DFT results

| compound | symmetry | system | experiment | functional | remark | result |
|---|---|---|---|---|---|---|
| FeZrF6 | Fm-3m | neutral missing Fe atom (v_Fe), 32-atom supercell, referenced to the pure elements | - | r2SCAN+rVV10 | doubtful: the run may have ended in a false, metastable or unconverged electronic or spin state | formation energy E_f 1.8 eV |
| NiAs-type TiS | - | Ag replacing Ti (Ag_Ti), 1 of 18 replaced | - | r2SCAN | - | ΔE_sub 3.2 eV |
| SrZn2F6 | P-31m | - | - | HISS | - | calculated E_g^dir 8.429 eV |
| LaCu2Zn4 | I4/mmm | - | - | MACE-MPA-0 (machine-learned potential) | - | ΔE_f -0.2 eV atom⁻¹ |
| LuYO4 | - | (010)-oriented slab, about 7 Å thick, orientation given in the ordered crystal's axes, with dysprosium in place of the outermost lutetium | - | HSE06 | - | calculated VBM–CBM gap 4.0 eV |
| Ag2Pt3Cu3 | R-3m | - | - | vdW-DF2 | doubtful: it includes the strain energy of another functional's geometry | mixing energy relative to Pt5Cu3 and Ag5Cu3 in the R-3m structure 11.60 meV/atom |
| Ca2LaSbO6 (001) | P21/c | 12.3-Å-thick slab | - | PBEsol | doubtful: the cells may differ in a second way, such as a distortion that only some of them made, so their differences needn't come from the stated change | electron affinity 1.6 eV |
| Sr2SnI6 | R-3m | In substituting for Sn, 1 in 4 | - | HSE06+D3(BJ) | doubtful | total magnetic moment per cell 1 Bohr magnetons |
| Co5Si3 | P63/mcm | Fe replacing Co (Fe_Co) (8-fold site), 1 of 20 replaced | - | HSE06 | doubtful: the cells may be in different spin or electronic states, so their differences needn't come from the stated change | DOS near E_F (about ±0.4 eV) 0.129 states/eV per atom; spin polarization near the Fermi level 35.31 %; total magnetic moment per cell 21 Bohr magnetons; max. atomic spin moment m_s 2.041 Bohr magnetons |
| MgHf2C (11-20) | R3m | 9.8-Å-thick slab | - | BEEF-vdW | doubtful: it includes the strain energy of another functional's geometry | surface energy σ 2.0 J m-2 |
| Mg2GaBiN4 | Pmc21 | - | - | r2SCAN | - | mass density 5.873 g/cm³; average distance from each atom to its closest neighbor 2.020 Å; unit-cell edge length a 6.734 Å; unit cell dimension b 5.911 Å; c-axis length 5.445 Å; avg. distance from Bi to its 4 NNs 2.138 Å |
| MgY2Te4 | I41/amd | Bi replacing Mg (Bi_Mg), 1 of 4 replaced | - | WC | doubtful: it includes the strain energy of another functional's geometry | ΔE_sub 2.5 eV |
| PdF5 | C2/c | neutral F self-interstitial (F_i), 36-atom simulation cell, Pd-rich chemical potentials | - | LDA | doubtful: it includes the strain energy of another functional's geometry | formation energy E_f 1.4 eV |
| Rb6Ag3Cr3SeCl17 | P1 | - | - | r2SCAN | doubtful | unit-cell edge length a 7.096 Å; unit cell dimension b 7.161 Å; c-axis length 17.59 Å |
| Sr2Ir2O7 | Fd-3m | - | - | optB88-vdW | - | DOS near E_F (about ±0.4 eV) 0.758 states/eV per atom; max. atomic spin moment m_s 0.006 Bohr magnetons |
| HfZrTiNi4P4 | Pm | - | - | HSE06 | doubtful: it includes the strain energy of another functional's geometry | ΔE_f -1.1 eV atom⁻¹ |
| In3S4 | I41/amd | - | - | r2SCAN+D3(BJ)-ATM | - | DOS near E_F (about ±0.4 eV) 0.323 states/eV per atom |
| Ca2IrAgC | P4/mmm | Pt replacing Ag (Pt_Ag), 1 of 6 replaced | - | LDA | doubtful: it includes the strain energy of another functional's geometry | ΔE_sub -0.4 eV |
| Co2Ni (110) | I4/mmm | 8.6-Å-thick slab | - | optPBE-vdW | - | work function Φ 5.0 eV |
| TaCo2Ni (100) | I-4m2 | 9.0-Å-thick slab | - | OFR2 | - | work function Φ 4.5 eV |
| Sc2Ru3In (100) | Cmmm | 6.6-Å-thick slab | - | PBEsol | - | work function Φ 4.4 eV |
| BaSr2Mn2Si4O14 | C2 | - | volume = 12.64 Å³/atom (diffraction) | MACE-MPA-0 (machine-learned potential) | - | atomic volume 13 Å^3/atom |
| Nb2CrMn (110) | Fm-3m | 8.6-Å-thick slab | - | r2SCAN | - | average distance from each atom to its closest neighbor 2.643 Å; z_max − z_min of the slab's atomic positions 6.748 Å; minimum interatomic distance 2.631 Å |
| NiRhF6 | P312 | - | - | MACE-MPA-0 (machine-learned potential) | - | atomic volume 12 Å^3/atom |
| VWFe2 (110) | P4/mmm | 3.9-Å-thick slab | - | PBEsol+SOC | doubtful | DOS near E_F (about ±0.2 eV) 1.094 states/eV per atom; max. atomic spin moment m_s 0.999 Bohr magnetons; maximum absolute local orbital moment 0.036 Bohr magnetons |
| Mg2B | P-3m1 | - | - | PET-MAD-S 1.6 (machine-learned potential) | - | elastic stiffness c44 17.10 GPa; VRH Poisson's ratio 0.257; longitudinal wave velocity of the polycrystalline aggregate 7.170 km/s; v_t (polycrystal) 4.103 km/s; Debye temperature from elastic constants 541.2 K |
| LaTaSi3 (11-20) | P63/mmc | 12.4-Å-thick slab | - | optB88-vdW | doubtful: it includes the strain energy of another functional's geometry | surface energy σ 1.7 J m-2 |
| YB2C2 (101) | I4/mcm | 12.7-Å-thick slab | - | PBEsol | - | DOS near E_F (about ±0.2 eV) 0.157 states/eV per atom |
| Zr2S | P-3m1 | Te substituting for S, 1 in 9 | - | LDA | doubtful: it includes the strain energy of another functional's geometry | ΔE_sub 3.6 eV |
| L12 VCo3 | - | Ag replacing Co (Ag_Co), 1 of 24 replaced | - | PBEsol | - | DOS near E_F (about ±0.4 eV) 0.987 states/eV per atom |
| RbSrCl3 | P4/mbm | - | - | rev-vdW-DF2 | - | atomic volume 34 Å^3/atom |
| Hf2ZrNbS8 | P3m1 | P replacing S (P_S) (site 1 of 8), 1 of 24 replaced | - | r2SCAN+D3(BJ) | - | ΔE_sub 2.9 eV |